According to PET-OMAD-S (machine-learned potential), potassium bismuth disulfide in R-3m has a mean lattice thermal conductivity at 300 K of 2.033 W/(m K), a lattice thermal conductivity across the c axis at 300 K of 2.395 W/(m K), a lattice thermal conductivity along the c axis at 300 K of 1.308 W/(m K) and a mean lattice thermal conductivity at 300 K with a single isotope of each element of 2.036 W/(m K).
At the PET-OMAD-S (machine-learned potential) level, Sr2PI in R-3m shows a shear modulus (Hill average) of 18.10 GPa, a Young's modulus (Hill average) of 45.00 GPa, an elastic constant C11 of 59.50 GPa, an elastic constant C12 of 14.76 GPa, an elastic constant C13 of 18.25 GPa and an elastic constant C33 of 43.17 GPa.
At the DFT (LDA) level, KO3Br in R3m (+3.6% biaxial strain in the (0001) plane) shows a volume of 15.7 Å³ per atom. As measured, unstrained KO3Br (R3m) has a volume of 16.95 Å³/atom (diffraction).
According to DFT-PBEsol, antifluorite disodium telluride has a bulk modulus of 20 GPa.
According to DFT-PBEsol, Al3Pb in Pm-3m has a bulk modulus of 57 GPa.
At the DFT-PBEsol level, LiGaGe in P63mc shows a formation energy of -0.29 eV per atom.
According to GW (G0W0@PBE), NaCl-type calcium sulphide ((001) in-plane biaxial strain of +1.6%) has a computed smallest direct gap of 4.995 eV. Experiment gives unstrained CaS (NaCl type, Fm-3m) a smallest direct gap of 5.34 eV (single crystal, 2 K, direct gap at X point).
According to HSE06@PBE, zinc(II) selenide (P = 0.5 GPa) has a computed smallest direct gap of 2.428 eV. Experimentally, ZnSe (cubic, F-43m) at ambient pressure has a band gap of 2.8 eV.
According to DFT-PBE, fluorite-type LuH2 in Fm-3m has a density of states within about 0.2 eV of the Fermi level of 0.193 states/eV per atom and a mean Fermi velocity of 7.219 10⁵ m/s.
At the DFT (LDA) level, ScIn2AlN4 in Cmmm shows a volume of 10.9 Å³ per atom.
According to PET-OMAD-S (machine-learned potential), WVN in P4/nmm has a formation energy of -0.48 eV per atom.
At the DFT-r2SCAN level, α-lanthanum carbide ((001) in-plane biaxial strain of +2.4%) shows a volume of 17.9 Å³ per atom. In the lab, unstrained LaC2 (I4/mmm) shows a volume of 16.95 Å³/atom (diffraction).